* AlBN$_{2}$ in P2$_{1}$/c: r2SCAN ρ 2.84 g/cm3, energy above the lowest-energy combination of other phases 160 meV/atom, crystal binding energy relative to isolated atoms 6.18 eV atom⁻¹
* CaAl$_{2}$SiO$_{6}$ in Cc: r2SCAN ρ 3.44 g/cm3, energy above the lowest-energy combination of other phases 56 meV/atom, crystal binding energy relative to isolated atoms 6.35 eV atom⁻¹ [lab value: CaAl2SiO6 (pyroxene, C2/c): density = 3.36 g/cm³]
* Fr$_{4}$Sb$_{2}$S$_{5}$ in P1: r²SCAN+rVV10 ρ 5.19 g/cm3, energy above the lowest-energy combination of other phases 40 meV/atom
* FeRuAl$_{2}$ in Fm$\bar{3}$m: LDA ρ 7.21 g/cm3, electronic density of states at the Fermi level N(E$_{F}$) 0.91 per eV per atom
* LiSr in Pm$\bar{3}$m: r2SCAN ρ 2.01 g/cm3, crystal binding energy relative to isolated atoms 1.67 eV atom⁻¹, electronic density of states at the Fermi level N(E$_{F}$) 1.07 per eV per atom
* Ra2NbMoO6 in Fm-3m: r²SCAN+U ρ 8.49 g/cm3, energy above the lowest-energy combination of other phases -68 meV/atom
* CsCl-type InSb in Pm-3m: r2SCAN ρ 7.29 g/cm3, energy above the lowest-energy combination of other phases 395 meV/atom, crystal binding energy relative to isolated atoms 2.33 eV atom⁻¹, electronic density of states at the Fermi level N(E$_{F}$) 0.55 per eV per atom [lab value: InSb (F-43m): cohesive energy = 2.81 eV per atom (with the zero-point energy taken out); InSb (sphalerite, F-43m): density = 5.782 g/cm³ (X-ray density)]
* Mn$_{5}$WO$_{12}$ in Cmmm: r2SCAN ρ 6.08 g/cm3, energy above the lowest-energy combination of other phases 25 meV/atom, crystal binding energy relative to isolated atoms 5.31 eV atom⁻¹, electronic density of states at the Fermi level N(E$_{F}$) 0.14 per eV per atom